Computed values

When Sr2CdSi2O7 in #113 is calculated with LAK, the volume is 15.1 Å³/atom.
When CoMoS2Se2 in #8 is calculated with rev-vdW-DF2, the volume is 18.1 Å³/atom.
When Sr2H3NSe6 in #189 is calculated with r²SCAN, the volume is 22.0 Å³/atom.
We ran PBE+D3 on AgBiO2 in R-3m and found that its volume is 18.8 Å³/atom.
We ran r2SCAN+D4+SOC on Zn6P3BrCl2 in #157 and found that its volume is 22.6 Å³/atom.
We ran GGA-PBE on TiTaC2 in #123 and found that its volume is 10.7 Å³/atom.
When InAs (F-43m) is measured, the volume is 27.79 Å³/atom (diffraction). We ran PET-OMat-S (machine-learned potential) on zinc-blende InAs in #216 and found that its volume is 29.7 Å³/atom.
When Sc2TaNbO8 in #71 is calculated with GGA-PBEsol, the volume is 11.8 Å³/atom.
We ran GGA-PBE on YIrC2 in Amm2 and found that its volume is 13.6 Å³/atom.
When CsGeBr2Cl in #8 is calculated with r²SCAN, the volume is 35.0 Å³/atom.
We ran SevenNet-0 (machine-learned potential) on ZrTiSi4 in #12 and found that its volume is 15.6 Å³/atom.
When K2NaSbS4 in I-42m is calculated with r²SCAN, the volume is 26.9 Å³/atom.
When In2Ga2Se3Te in #6 is calculated with PBEsol+D3(BJ), the volume is 27.2 Å³/atom.
When Ti8C2SeS in #21 is calculated with PET-MAD-S 1.6 (machine-learned potential), the volume is 15.8 Å³/atom.
We ran GGA-PBEsol on BaSrHf2O6 in #121 and found that its volume is 13.9 Å³/atom.
When InGa2Al3P6 in #8 is calculated with PET-OMat-S (machine-learned potential), the volume is 21.7 Å³/atom.
Experiment gives AlAs (F-43m) a volume of 22.67 Å³/atom (diffraction). When wurtzite AlAs is calculated with GFN1-xTB (tight binding), the volume is 21.7 Å³/atom.
In the lab, NaNbO3 (Pbcm) shows a volume of 11.88 Å³/atom (diffraction). We ran GGA-PBE on NaNbO3 in #160 and found that its volume is 12.7 Å³/atom.
Experimentally, CrP (Pnma) has a volume of 12.47 Å³/atom (diffraction). When CrP in #194 is calculated with SevenNet-l3i5 (machine-learned potential) (remark: doubtful: it relaxed to a cell whose proportions differ from the given one's by over 8%), the volume is 11.7 Å³/atom.
We ran PET-OMat-S (machine-learned potential) on CoPt2NiSi2 in #160 and found that its volume is 13.9 Å³/atom.
We ran rVV10 on MnFeSSe in #25 (remark: doubtful) and found that its volume is 17.9 Å³/atom.
In experiments on HgS (F-43m), the volume is 25.05 Å³/atom (diffraction). When wurtzite HgS in #186 is calculated with Stillinger-Weber (force field), the volume is 25.1 Å³/atom.
When ScIn2Al3N6 in #157 is calculated with optB88-vdW, the volume is 13.1 Å³/atom.
We ran GGA-PBEsol on CoPtGeSi in #26 and found that its volume is 13.8 Å³/atom.